Crystal; Space group; Theory; Remark; Result; experiment
C₃H₃NO₂S₂; P2₁/c; r2SCAN+rVV10; -; atomic volume 11.7 Å^3/atom; volume = 12.61 Å³/atom (293 K, diffraction)
HfZr₃Se₈; R3̄m; r2SCAN+rVV10; -; "E_hull 10 meV atom⁻¹; cohesive energy Ec 5.41 eV per atom; mass density 5.72 g cm⁻³; ΔEf with SOC -1.553 eV per atom"; -
HfZr3C3N; R3m; DFT (r2SCAN); metallic, and in good metals electrons carry most of the heat; "B/G ratio 1.30; vl 7.72 km s⁻¹; shear wave velocity 4.76 km s⁻¹; average speed of sound 5.25 km s⁻¹; Debye temperature 671 K; amorphous limit of the lattice thermal conductivity 1.8 W/(m K)"; -
BaCmF₅; C2/c; hybrid DFT (HSE06); -; calculated energy band gap 7.24 eV; -
YCuO₃; P6₃cm; DFT (r2SCAN); -; ρλ along the worst axis 824 ×10⁻¹⁶ Ω m²; -
RbDyMgTe₃; Cmcm; hybrid DFT (HSE06); 4f levels left out; calculated energy band gap 2.34 eV; -
Ag₆BiCl₁₂; R3̄; r2SCAN+rVV10; -; net magnetization 0.04 Bohr magnetons per atom; -
Pt₃Au₂In₈; Cmmm; DFT (r2SCAN); -; "Fermi-level DOS projected onto Pt 5d orbitals (per eV per Pt atom) 0.25; Fermi-level DOS projected onto Au 5d orbitals (per eV per Au atom) 0.078; Fermi-level DOS projected onto In 5s orbitals (per eV per In atom) 0.10; Fermi-level DOS projected onto In 5p orbitals (per eV per In atom) 0.27"; -
CuRh₂O₄; Fd3̄m; r2SCAN+U; -; "magnetic moment on the copper atom 0.24 μB; magnetic moment on the rhodium atom 0.18 μB; magnetic moment on the oxygen atom 0.08 μB"; CuRh2O4 (I41/amd): ordered moment = 0.56 μB (for Cu, reduced by quantum fluctuations, at 4 K, by neutron diffraction, on a powder)
Sc₆Ru₇Al₁₆; Fm3̄m; DFT (r2SCAN); -; "Vzz(Sc) 5.19 ×10²¹ V/m²; η of the EFG at Sc 0.00; unsigned quadrupole coupling constant (QCC) of Sc 27.6 MHz; highest NQR transition frequency for Sc 5.92 MHz"; -
KTl2VSe4; I-42m; r2SCAN+rVV10; -; atomic volume 29.1 Å^3/atom; -
Ti4InAlC2; P-6m2; DFT (r2SCAN); -; "Fermi-level DOS projected onto Ti 3d orbitals (per eV per Ti atom) 0.49; Fermi-level DOS projected onto In 5s orbitals (per eV per In atom) 0.031; Fermi-level DOS projected onto In 5p orbitals (per eV per In atom) 0.11; Fermi-level DOS projected onto Al 3p orbitals (per eV per Al atom) 0.11; Fermi-level DOS projected onto C 2p orbitals (per eV per C atom) 0.022"; -
RbNaNiAs₂; Cmcm; hybrid DFT (HSE06); -; calculated energy band gap 1.42 eV; -
Sr2FeTaO6; Fm-3m; r2SCAN+U shifted to the HSE06 gap; -; "refractive index in the long-wavelength limit 2.09; optical dielectric constant 4.37; refractive index at a wavelength of 589 nm 2.15; Abbe number 23; energy at which direct absorption first reaches 1 per micrometre 3.75 eV; calculated absorption threshold measured from the band-gap energy 0.09 eV"; -
AgBiCr₄O₁₄; I4; hybrid DFT (HSE06); -; "calculated smallest valence-to-conduction band separation at the same k-point 3.21 eV; calculated Eg^SOC 3.00 eV; calculated lowest direct energy gap with spin–orbit effects 3.03 eV"; -
K₂CuMgCl₅; Cmc2₁; r2SCAN+rVV10; -; "mean Bader effective charge QB of K 0.85 e; mean Bader effective charge QB of Cu 0.61 e; mean Bader effective charge QB of Mg 1.74 e; mean Bader effective charge QB of Cl -0.81 e"; -
LaMgNiGe₂; P4/nmm; DFT (r2SCAN); -; "reflectance at 450 nm 47 %; reflectance at 550 nm 52 %; reflectance at 633 nm 50 %; reflectance at 650 nm 50 %"; -
Hf3Pd2Pt; P21/m; DFT (r2SCAN); -; ρλ along the worst axis 23.5 ×10⁻¹⁶ Ω m²; -
Co5(HPO4)2(PO4)2·4H2O; C2/c; r2SCAN+U shifted to the HSE06 gap; -; "energy at which direct absorption first reaches 1 per micrometre 4.96 eV; calculated absorption threshold measured from the band-gap energy 0.14 eV; energy at which direct absorption first reaches 10 per micrometre 6.92 eV; coefficient of direct absorption for 589 nm light 0.00 per μm; ideal solar cell efficiency η (thickness L = 0.5 μm, direct absorption) 0.0 %"; -
Am₂BN₂I; P2₁/m; DFT (r2SCAN); -; "⟨V_Bader⟩(Am) 24.0 Å^3; ⟨V_Bader⟩(B) 3.8 Å^3; ⟨V_Bader⟩(N) 19.4 Å^3; ⟨V_Bader⟩(I) 44.5 Å^3"; -
Pd₂Tl; Pnma; DFT (r2SCAN); -; "mean Bader effective charge QB of Pd -0.19 e; mean Bader effective charge QB of Tl 0.38 e"; -
Ti₂CrCo; P4/mmm; DFT (r2SCAN); -; mean imaginary part of the interband dielectric function from 800 to 2500 nm 27; -
YbAtF; P4/nmm; r2SCAN+rVV10; -; "electron effective mass for density of states calculations 0.21 mₑ; CB effective density of states at room temperature 2.5e+18 per cm³; energy separation between the two lowest conduction bands 0.50 eV; ΔE(VB1–VB2) 0.00 eV"; -
CaPtAl6; P4/mmm; DFT (r2SCAN); -; "shortest Al–Al bond length 2.55 Å; Pt–Al nearest-neighbor distance 2.55 Å; Ca–Al nearest-neighbor distance 3.26 Å"; -